r²SCAN+rVV10 gives Sr3C14O3 (space group P21) a sliding barrier ΔE_slide of 0.03 meV/Å^2 and a barrier height for layer gliding (at the higher-barrier gap where there are two) of 0.03 meV/Å^2.
r2SCAN predicts that the LiNa7(110) surface (space group P4/nmm) has an E_vac − E_F of 2.70 eV.
r2SCAN gives Hf2Te (space group P63/mmc) a computed band gap of 0.00 eV.
r2SCAN predicts that Cu4LiTh (space group F-43m) has a crystallographic density D_x of 8.77 g cm⁻³, a ΔE vs. competing phases of 2 meV atom⁻¹, a cohesive energy of 3.97 eV per atom and a Fermi-level density of states of 0.55 per eV per atom.
r2SCAN predicts that Cu2Pt7 (space group P-31m) has a computed band gap of 0.00 eV.
r2SCAN gives BiCuS (space group P1) a shear modulus of elasticity of 12 GPa and a Young's modulus E of 32 GPa.
HSE06 predicts that Ba5MgO15Sc2W2 (space group R-3m) has a computed lowest direct bandgap of 4.19 eV, a crystallographic density D_x of 6.84 g cm⁻³ and a ΔE vs. competing phases of 1 meV atom⁻¹.
r2SCAN predicts that the (11-20) surface of InTa4Te8 (space group R3m) has a molecular CH4 adsorption energy (DFT, r2SCAN) of -0.37 eV.
r2SCAN gives CoZr2 (space group I4/mcm) an atomic volume of 18.6 Å³ per atom. In experiments on it, the volume is 18.62 Å³/atom (diffraction).
r2SCAN predicts that the Cu2NiTi(201) surface (space group Pmmn) (NM calculation) has an E_vac − E_F of 4.53 eV.
r2SCAN predicts that the (001) surface of Sr2HfO4 (space group P42/ncm) has an IP of 4.35 eV.
r2SCAN predicts that HfNO (space group P-3m1) has a computed band gap of 2.13 eV.